At the PBE0 level, 2H-MoSSe in P63mc shows a computed widest gap near the Fermi level of 2.078 eV and a computed gap between filled and empty levels of 2.078 eV. In experiments on MoSSe (P3m1), the optical gap is 1.78 eV (film, 1 layer, 0 K, photoluminescence of the neutral exciton).